Calculations on TiMoSe4 [P-6m2] with GFN1-xTB (tight binding) (remark: doubtful: it relaxed to a cell whose proportions differ from the given one's by over 8%) yield an atomic volume of 19.8 Å³ per atom.
Calculations on a two-dimensional structure of MoS<sub>2</sub> (2L, θ = 180°, S-over-hollow registry) with rev-vdW-DF2 yield an IP of 5.63 eV.
Calculations on a two-dimensional structure of BiSbTe<sub>3</sub> with LDA yield an EA of 4.59 eV.
Calculations on NaLiZn3Te4 [F-43m] (2 + 2 superlattice) with LDA yield an atomic volume of 26.5 Å³ per atom.
Calculations on HfSnGeSiO8 [Cmmm] (2 + 2 superlattice) with r²SCAN yield an atomic volume of 10.4 Å³ per atom.
Experiment gives GeS0.5Se0.5 (alloy, Pnma) a band gap of 1.28 eV (optical absorption). Calculations on ordered GeS<sub>0.5</sub>Se<sub>0.5</sub> [Cm, monoclinic] with r²SCAN0 (remark: doubtful: the step to a band edge, which was taken from another method's bands, may not hold here) yield a theoretical bandgap of 0.89 eV.
Calculations on ordered Ta<sub>0.5</sub>Nb<sub>0.5</sub>As<sub>0.5</sub>P<sub>0.5</sub> [Pm, monoclinic] (superlattice period 2 + 2) with WC (remark: doubtful: it includes the strain energy of another functional's geometry) yield an E<sub>form</sub> of -0.84 eV atom⁻¹.
Calculations on a two-dimensional structure of CaCl<sub>2</sub> (untwisted bilayer, Cl over a subsurface Cl site of the other layer) with PBE+D3(BJ) yield a bilayer E<sub>bind</sub> per unit area of 0.168 J/m2.
With GGA-PBEsol, we obtain for ScVAlAs [Pm, monoclinic] a unit-cell parameter a of 5.167 Å, a b-axis length of 3.725 Å, a lattice parameter c of 6.785 Å, a mass per unit volume of 5.030 g/cm3, a mean nearest-neighbour distance of 2.563 Å and a lattice angle β of the conventional cell of 90.00 deg.
With revPBE, we obtain for B<sub>4</sub>AsPSb<sub>2</sub> [R3m, rhombohedral] (superlattice period 2 + 2) (remark: doubtful: it includes the strain energy of another functional's geometry) an E<sub>form</sub> of 0.21 eV atom⁻¹.
With r²SCAN+rVV10, we obtain for a two-dimensional structure of WSTe (2L, parallel, top-layer S over bottom-layer W) (remark: doubtful) an IP of 3.26 eV.
Calculations on α-ThSi2-type LaGe<sub>2</sub> [I4<sub>1</sub>/amd, tetragonal] with PET-MAD-S 1.6 (machine-learned potential) yield an E<sub>form</sub> of -0.72 eV atom⁻¹.
Calculations on a two-dimensional structure of MoSe<sub>2</sub> (bilayer, parallel stacking, Se over Se) with r²SCAN+rVV10 yield an IP of 5.51 eV.
With SevenNet-l3i5+D3(BJ) (machine-learned potential), we obtain for a two-dimensional structure of MoSSe (two stacked monolayers, same orientation, sulfur over hollow sites) a bilayer E<sub>bind</sub> per unit area of 0.516 J/m2.
Calculations on In<sub>2</sub>Al<sub>4</sub>As<sub>4</sub>BiP [P3m1, trigonal] (superlattice period 1 + 1) with GGA-PBEsol yield an atomic volume of 25.3 Å³ per atom.
With SCAN, we obtain for a two-dimensional structure of ZrS<sub>2</sub> (2L, parallel, top-layer S over bottom-layer Zr) an IP of 6.74 eV.
With GGA-PBEsol, we obtain for Li<sub>2</sub>MgAg [P4/mmm, tetragonal] (superlattice period 1 + 1) an atomic volume of 17.4 Å³ per atom.
Calculations on a two-dimensional structure of GeC (2L, θ = 180°, C-over-hollow registry) with GFN1-xTB (tight binding) yield a bilayer E<sub>bind</sub> per unit area of 0.170 J/m2.
Calculations on PdBrCl [R-3m, rhombohedral] (superlattice period 2 + 2) with rev-vdW-DF2 yield a theoretical bandgap of 0.00 eV.
With HSE03, we obtain for LiBiTiSnO6 [R3] (2 + 2 superlattice) a theoretical bandgap of 3.24 eV.
Calculations on LiCuSb [P63mc] with rSCAN yield a N(E) within ~0.4 eV of E<sub>F</sub> of 0.444 states/eV per atom.
With WC, we obtain for Ti<sub>2</sub>AgCu [P4mm, tetragonal] a N(E) within ~0.4 eV of E<sub>F</sub> of 0.639 states/eV per atom.
Calculations on ordered InAs<sub>0.25</sub>P<sub>0.25</sub>Sb<sub>0.5</sub> [P222<sub>1</sub>, orthorhombic] (superlattice period 2 + 2) with GGA-PBE yield an atomic volume of 32.4 Å³ per atom.
Calculations on ordered Cs<sub>0.5</sub>K<sub>0.5</sub>SnI<sub>3</sub> [P4/mmm, tetragonal] (superlattice period 1 + 1) with revPBE+D3(BJ) yield a theoretical bandgap of 0.52 eV.
Calculations on TaNbPSbS<sub>2</sub> [Cm, monoclinic] (superlattice period 1 + 1) with MS2 (remark: doubtful: it includes the strain energy of another functional's geometry) yield an E<sub>form</sub> of -0.64 eV atom⁻¹.
Calculations on ordered W<sub>0.5</sub>Mo<sub>0.5</sub>PSb [Cm, monoclinic] with GGA-PBEsol yield a N(E) within ~0.4 eV of E<sub>F</sub> of 0.442 states/eV per atom.
Calculations on a two-dimensional structure of ScSbSeTe<sub>2</sub> with LDA yield a theoretical lowest direct bandgap of 0.849 eV.
Calculations on a two-dimensional structure of PtSe<sub>2</sub> (untwisted bilayer, Se over a subsurface Se site of the other layer) with r²SCAN+rVV10 yield an IP of 5.34 eV.
With GGA-PBE, we obtain for Mg<sub>2</sub>RbAgF<sub>6</sub> [P4/mmm, tetragonal] (superlattice period 1 + 1) an electron effective mass of 0.63 mₑ.
With r²SCAN, we obtain for CsSnClIBr [P4/mmm, tetragonal] (superlattice period 2 + 2) a hole effective mass (harmonic mean over directions) of 0.048 mₑ.
With PET-OMAD-S+D3(BJ) (machine-learned potential), we obtain for ordered W<sub>0.5</sub>Mo<sub>0.5</sub>SeS [P-6m2, hexagonal] (superlattice period 2 + 2) a VRH shear modulus G of 52.07 GPa, an E<sub>Hill</sub> of 128.1 GPa, a c<sub>11</sub> of 228.5 GPa, a c<sub>12</sub> of 57.37 GPa, a c<sub>13</sub> of 24.84 GPa and a c<sub>33</sub> of 103.3 GPa.
In experiments on AlP (F-43m), the microindentation hardness is 5.5 GPa and the Debye temperature is 687 K (300 K). Calculations on zinc blende AlP [F-43m, cubic] with WC yield a H<sub>V</sub> (empirical estimate) of 6.871 GPa, a longitudinal wave velocity of the polycrystalline aggregate of 7.902 km s⁻¹, a polycrystalline transverse sound velocity of 4.430 km s⁻¹ and a Debye characteristic temperature from elastic data of 534.1 K.